We ran PET-OMat-S (machine-learned potential) on MoNbN in P3m1 and found that its E_f is -0.47 eV per atom.
We ran DFT-PBEsol on TiMoSSe3 in P3m1 (remark: doubtful: it includes the strain energy of another functional's geometry) and found that its E_f is -0.90 eV per atom.
We ran rVV10 on SiSSe in P3m1 and found that its E_f is -0.38 eV per atom.
We ran PBEsol+D3 on orthorhombic SiSe2 in Ibam and found that its E_f is -0.38 eV per atom. Experimentally, it has a formation enthalpy of -180 kJ/mol (298 K, thermochemical tables).
We ran MACE-MPA-0+D3(BJ) (machine-learned potential) on orthorhombic CuSiO3 in Ibam, orthorhombic and found that its E_f is -1.97 eV per atom.
When TiSe in Pm-3m is calculated with DFT-PBE, the E_f is -0.90 eV per atom. Experimentally, TiSe (phase not stated) has a formation enthalpy of -222 kJ/mol, or -1.15 eV/atom (298.15 K, provisional value, uncertainty 42 kJ/mol, phase homogeneity range uncertain, calorimetry).
We ran DFT-PBEsol on monoclinic MoW3GeSi7 in Pm, monoclinic and found that its E_f is -0.42 eV per atom.
When a two-dimensional structure of Zr2S2SeTe is calculated with PET-OMat-S (machine-learned potential), the E_f is -1.20 eV per atom.
We ran DFT-PBEsol on rhombohedral Mo2Zr3N5 in R-3m, rhombohedral and found that its E_f is -1.30 eV per atom.
When Ir3Ge7-type Mo3Sb7 is calculated with DFT (LDA), the E_f is -0.07 eV per atom.
When SnZnSSe in Pmc21 is calculated with rVV10, the E_f is -0.51 eV per atom.
When tetragonal Zr2AgScO6 in I-42m, tetragonal is calculated with DFT-PBEsol, the E_f is -2.81 eV per atom.
We ran MACE-MPA-0 (machine-learned potential) on hexagonal CoIrGe in P63/mmc, hexagonal and found that its E_f is -0.10 eV per atom.
When monoclinic RuPt3SiGe3 in Pm, monoclinic is calculated with DFT-PBE (remark: doubtful: it includes the strain energy of another functional's geometry), the E_f is -0.49 eV per atom.
When triclinic PbSiGe2 in P1, triclinic (P1 ordering, 58% unlike pairs) is calculated with DFT-PBE, the E_f is 0.21 eV per atom.
We ran optB88-vdW on monoclinic ZrSe2 in P21/c, monoclinic and found that its E_f is -1.31 eV per atom.
We ran PET-MAD-S 1.6 (machine-learned potential) on BaCa2F6 in P-3m1 and found that its E_f is -4.20 eV per atom.
When trigonal Ga3InCu4O8 in P-3m1, trigonal is calculated with DFT-PBE, the E_f is -1.24 eV per atom.
When Hf2ZrTiSi4 in Pm is calculated with DFT-PBE (remark: doubtful: it includes the strain energy of another functional's geometry), the E_f is -0.86 eV per atom.
We ran WC on orthorhombic Ga3NPAs in Imm2, orthorhombic (remark: doubtful: it includes the strain energy of another functional's geometry) and found that its E_f is -0.22 eV per atom.
When hexagonal Au10HfCa in P6/mmm, hexagonal is calculated with PET-OMat-S (machine-learned potential), the E_f is -0.17 eV per atom.
We ran PET-OMat-S (machine-learned potential) on trigonal InAg2Au2 in P3m1, trigonal and found that its E_f is 0.00 eV per atom.
When HfTaNb2N4 in P2/m is calculated with DFT-PBEsol, the E_f is -1.39 eV per atom.
We ran DFT (r2SCAN) on Sr2HfTiO6 in C2/m and found that its E_f is -3.61 eV per atom.